We ran GGA-PBEsol on ordered TaSi$_{0.5}$Ge$_{0.5}$ (space group Pmm2, no. 25) (+1.5% uniaxial strain parallel to [010]) (remark: without LO-TO splitting) and found that its maximum zone-center phonon frequency (no LO-TO splitting) is 362 1/cm.

When Ba$_2$FeHgS$_4$ (space group P4/mmm, no. 123) ((110) in-plane biaxial strain of +1%, no out-of-plane cell relaxation) is calculated with GGA-PBEsol, the N(E$_F$) is 0.324 states/eV per atom, the spin polarisation of the electronic states near the Fermi level is -76.82 %, the highest spin moment of any atom is 2.748 μB, the strain energy E$_s$ is 1.424 meV/atom and the mean in-plane stress σ$_∥$ (positive = tensile) is 0.835 GPa.

We ran Stillinger-Weber (force field) on Cd2Zn2S3Se (space group P3m1) (+1.5% uniaxial strain along [0001], other dimensions held) and found that its strain energy E$_s$ is 2.132 meV/atom and its σ$_{uniaxial}$ (tensile > 0) is 1.962 GPa.

We ran SevenNet-l3i5 (machine-learned potential) on AlO$_3$Sc (space group Cm, no. 8) and found that its bulk modulus B is 124 GPa. In the lab, AlO3Sc (Pnma) shows a bulk modulus of 218 GPa (isothermal equation of state from diffraction to 5.2 GPa).

We ran r2SCAN meta-GGA on ordered Bi2S0.5Se0.5Te2 (space group C2/m) (remark: doubtful: it includes the strain energy of another functional's geometry) and found that its heat of formation is -0.3 eV/atom.

When Cl$_6$Cs$_2$Re (space group Fm-3m, no. 225) is calculated with r2SCAN meta-GGA, the isotropic shear modulus μ (Hill approximation) is 6.87 GPa, the isotropic Young's modulus in the Voigt–Reuss–Hill (VRH) scheme is 17.43 GPa, the C$_{11}$ is 19.33 GPa, the C$_{12}$ is 9.19 GPa, the C$_{44}$ is 8.42 GPa and the highest spin moment of any atom is 2.485 μB.

When In2GaAlO6 (space group P-6m2) is calculated with GGA-PBEsol, the heat of formation is -2.1 eV/atom.

When Ag2InTaO5 (space group P4mm) is calculated with r2SCAN meta-GGA, the V/N is 14 Å^3/atom.

We ran PBE+D3 on AlGa$_4$In$_3$N$_8$ (space group Pm, no. 6) and found that its electron band mass is 0.09 m₀.

When HfSiC2 (space group P3m1) (-0.5% biaxial strain in the (11-20) plane) is calculated with GGA-PBE (remark: doubtful), the m$_h$* (harmonic average over directions) is 0.860 m₀.

When AlSb (space group I-4m2, no. 119) is calculated with r2SCAN+D3(BJ), the density of states N(E) averaged over approximately E$_F$ ± 0.2 eV is 0.355 states/eV per atom and the avg. Fermi velocity v$_F$ is 12.38 10⁵ m/s.

When hcp Ti (+0.5% uniaxial strain parallel to [1-100]) is calculated with GGA-PBE, the density of states N(E) averaged over approximately E$_F$ ± 0.2 eV is 1.087 states/eV per atom, the strain energy E$_s$ is 0.169 meV/atom and the σ$_{uniaxial}$ (tensile > 0) is 0.595 GPa.

We ran r2SCAN meta-GGA on AlCuPt$_2$ (space group P3m1, no. 156) (10 GPa) and found that its density of states N(E) averaged over approximately E$_F$ ± 0.2 eV is 0.416 states/eV per atom and its avg. Fermi velocity v$_F$ is 6.145 10⁵ m/s.

When GeV$_3$ (space group Pm-3n, no. 223) (fixed V$_3$Sn cell) is calculated with LDA (VWN), the density of states N(E) averaged over approximately E$_F$ ± 0.2 eV is 1.575 states/eV per atom.

When GeO$_6$SnZn$_2$ (space group R3, no. 146) (+2% (0001) biaxial strain) is calculated with GGA-PBE, the strain energy E$_s$ is 9.561 meV/atom and the mean in-plane stress σ$_∥$ (positive = tensile) is 6.953 GPa.

We ran PET-OMat-S (machine-learned potential) on CdCl$_2$ (space group Pbcn, no. 60) and found that its heat of formation is -1.2 eV/atom. As measured, CdCl2 (R-3m) has a formation enthalpy of -92.149 kcal/mol, or -1.332 eV/atom (298 K).

When ordered In$_{0.5}$Ga$_{0.5}$Sb (space group P3m1, no. 156) is calculated with GGA-PBEsol, the V/N is 32 Å^3/atom.

When B6N5As (space group R32) (at 4.5 GPa) is calculated with rev-vdW-DF2, the unit-cell edge length a is 4.604 Å, the unit-cell parameter c is 18.16 Å, the volumetric mass density is 3.134 g/cm³, the mean distance to the closest neighbouring atom is 1.507 Å, the shortest center-to-vertex distance in the As coordination polyhedron is 1.815 Å and the longest As–neighbour distance in the first coordination sphere is 1.815 Å.

We ran WC on BeO (space group F-43m) (+1.6% biaxial strain in the (111) plane) and found that its V/N is 7 Å^3/atom. In the lab, unstrained BeO (P63mc) shows a volume of 6.90 Å³/atom (diffraction).

We ran PET-OMat-S (machine-learned potential) on Al$_2$Cs$_3$Ge$_3$Nb (space group P-62m, no. 189) and found that its heat of formation is 0.2 eV/atom.

When AlCu$_2$InO$_4$ (space group P-3m1, no. 164) is calculated with PET-OMAD-S+D3(BJ) (machine-learned potential), the minimum optical phonon frequency ω$_{min}$ at the Γ point (imaginary modes negative) is 39.44 1/cm.

We ran PBE+U on Mg4MnO5 (space group P3m1) and found that its magnetic moment per atom is 0.5 μ_B/atom.

When BrClN$_2$Th$_2$ (space group P2$_1$/m, no. 11) (-3% (001) biaxial strain) is calculated with r2SCAN+rVV10, the calculated E$_g$^dir is 2.791 eV.

We ran HSE06 hybrid DFT on O3-NaO$_2$V (+3% (001) biaxial strain) (remark: not the ground state) and found that its magnetic moment per atom is 0.5 μ_B/atom.

We ran GGA-PBE on KNaNb2O6 (space group R3m) and found that its volumetric mass density is 4.371 g/cm³, its mean distance to the closest neighbouring atom is 2.048 Å, its unit-cell edge length a is 5.681 Å, its unit-cell parameter c is 14.02 Å and its average K-site bond length (6 nearest neighbors) is 2.801 Å. In the lab, Na0.5K0.5NbO3 (alloy, Amm2) shows a density of 4.46 g/cm³ (ceramic, hot pressed, 98.9% dense).

When Be$_2$Cd$_3$O$_6$Zn (space group P1, no. 1) is calculated with GGA-PBEsol, the electron band mass is 0.18 m₀.

When Cd$_6$SeTe$_6$Zn (space group Cm, no. 8) is calculated with GGA-PBEsol, the electron band mass is 0.05 m₀.

When BAlNP (space group R3m) (+1% biaxial strain in the (0001) plane) is calculated with GGA-PBEsol, the static relative permittivity is 10.

We ran optB88-vdW on Co3NiSi8 (space group C2/m) (+2.4% biaxial strain in the (100) plane, other dimensions held) and found that its density of states N(E) averaged over approximately E$_F$ ± 0.4 eV is 0.316 states/eV per atom.

When GeIn$_2$O$_7$Si (space group Cm, no. 8) (+6.75% shear deformation between [001] and [010]) is calculated with GGA-PBEsol, the electron band mass is 0.30 m₀.

We ran GGA-PBE on GeO$_6$Si$_2$ (space group C222, no. 21) (-1% (001) biaxial strain) and found that its longest O–neighbour distance in the first coordination sphere is 1.742 Å and its strain perpendicular to the (001) plane is 1.225 %.

We ran DFT-LDA on Se (space group C2/m, no. 12) (remark: doubtful) and found that its density of states N(E) averaged over approximately E$_F$ ± 0.2 eV is 0.129 states/eV per atom.